DFT results

* Bi2Si3O9 (P63/m): r2SCAN meta-GGA volume 13.8 Å³/atom
* Se$_6$SnTiZr (P312, No. 149): PBEsol0 calculated smallest direct gap 1.331 eV
* Mg$_2$Pb$_3$S$_6$Sn (P3m1, No. 156): DFT (PBEsol) lattice constant a 3.969 Å, lattice constant c 19.87 Å, density 6.009 g/cm³, mean distance to the nearest neighbour 2.800 Å
* AgH$_4$NTe$_4$W (I$\bar{4}$, No. 82): DD-RSH-CAM calculated band gap 1.08 eV
* Mo$_{11}$W (Immm, No. 71): r2SCAN meta-GGA density of states within about 0.4 eV of the Fermi level 0.578 states/eV per atom
* CdMnPdTi (Pmmm, No. 47), +1.5% biaxial strain parallel to (010): DFT (PBEsol) (remark: doubtful) longest distance from Ti to its first shell of neighbours 2.921 Å, strain normal to the (010) plane -1.761 %
* Ba$_2$O$_6$TlV (R$\bar{3}$, No. 148): DFT (PBEsol) lowest optical phonon at the zone centre (negative if imaginary) 24.04 cm⁻¹, mean electronic relative permittivity 7.112, long-wavelength refractive index (mean over directions) 2.667
* Rh$_2$ScTe$_2$Yb (P$\bar{4}$m2, No. 115), -1% biaxial strain parallel to (001): HSE06 hybrid DFT density of states within about 0.2 eV of the Fermi level 0.366 states/eV per atom
* VGe2 (I4/mmm): DFT (PBEsol) volume 14.3 Å³/atom
* CCl$_6$In$_4$O (R3m, No. 160), under 1 GPa pressure: rVV10 (remark: doubtful) mean electron mass 0.65 m_e
* Cu$_3$FeMg$_2$ (R$\bar{3}$m, No. 166): EAM (force field) (remark: not the ground state) lowest optical phonon at the zone centre (negative if imaginary) 80.03 cm⁻¹
* HfIrAg (Cmcm), on the lattice of HfIrCu: HSE06 hybrid DFT calculated band gap 0.00 eV
* Pt$_5$W (P4/mmm, No. 123), under 10 GPa pressure: MACE-MPA-0 (machine-learned potential) volume 15.2 Å³/atom
* BaCrSe$_3$ (Pm$\bar{3}$m, No. 221): AM05 (remark: not the ground state) energy of formation -0.88 eV/atom
* BaSb$_3$ (P2$_1$/c, No. 14): DFT (PBEsol) (remark: doubtful: the gap is so narrow that the bands may be inverted) hole mass (harmonic mean over directions) 0.412 m_e
* Ti4CuAl (P4/mmm), +0.75% biaxial strain in the (110) plane: r2SCAN meta-GGA lattice constant a 2.918 Å, lattice constant c 11.31 Å, density 4.860 g/cm³, mean distance to the nearest neighbour 2.760 Å, shortest distance from Al to its first shell of neighbours 2.836 Å, longest distance from Al to its first shell of neighbours 2.918 Å
* Co$_3$Ir$_2$Si$_5$ (C2/m, No. 12): r2SCAN meta-GGA volume 11.9 Å³/atom
* titanium nitride bromide (R$\bar{3}$m, No. 166), +0.75% biaxial strain parallel to (0001): HSE06+D3(BJ) calculated smallest direct gap 2.325 eV
* Ag$_6$AlCo (P4/mmm, No. 123): EAM (force field) bulk modulus 112 GPa
* Mg$_5$P$_4$Sr (P$\bar{3}$m1, No. 164), [11$\bar{2}$0]–[0001] shear strain: +2.25%: r2SCAN meta-GGA energy relative to the unstrained cell 1.261 meV/atom, shear stress 0.848 GPa
* HfO$_6$Zr$_5$ (P$\bar{6}$2m, No. 189): DFT (PBEsol) volume 12.5 Å³/atom
* C$_{10}$H$_{10}$Cl$_4$N$_2$Pt (C2/m, No. 12): r2SCAN+D3(BJ) shortest distance from H to its first shell of neighbours 1.031 Å, longest distance from H to its first shell of neighbours 1.082 Å
* GeNi$_5$ (Cmme, No. 67), spin-unpolarized: optPBE-vdW density of states within about 0.4 eV of the Fermi level 1.416 states/eV per atom
* AlCu$_3$Nb (Cmcm, No. 63), [001] axis strained by +1.5%, remaining dimensions unchanged: r2SCAN+SOC calculated band gap 0.00 eV
* oxalonitrile (Pbca, No. 61), +1% biaxial strain parallel to (001): r2SCAN+D3(BJ) volume 16.0 Å³/atom
* CdZn3Se3Te (R3m), on the lattice of MgZn3Se3Te: r2SCAN meta-GGA hole mass (harmonic mean over directions) 0.279 m_e
* cinnabar (mercury(II) sulfide) (P3$_2$21, No. 154): vdW-DF3-opt1 volume 23.6 Å³/atom; vs measured: volume 23.55 Å³/atom (diffraction)
* C$_4$H$_{10}$Se (P1, No. 1): r2SCAN+D3(BJ) lattice constant b 5.336 Å, density 1.626 g/cm³, mean distance to the nearest neighbour 1.142 Å, shortest distance from C to its first shell of neighbours 1.090 Å, longest distance from C to its first shell of neighbours 1.095 Å
* cadmium silicon diphosphide chalcopyrite, under uniaxial strain of -0.8% in the [110] direction: mTASK hole mass (harmonic mean over directions) 0.356 m_e; vs measured: unstrained CdSiP2 (chalcopyrite, I-42d): hole mass 0.7 m_e
* Au5Al2 (I4/mmm), at 2.5 GPa: DFT (PBEsol) calculated band gap 0.00 eV; vs measured: Au5Al2 (orthorhombic) at ambient pressure: band gap 0 eV (metallic, no gap)
* Zn4Cd6SeSTe8 (P1), +1% biaxial strain in the (001) plane: DFT (PBEsol) hole mass (harmonic mean over directions) 0.168 m_e, energy relative to the unstrained cell 1.022 meV/atom, mean in-plane stress, positive in tension 0.620 GPa
* MnPd$_5$Si (P4/mmm, No. 123), +3.6% biaxial strain parallel to (001): TPSS net moment 0.61 μB/atom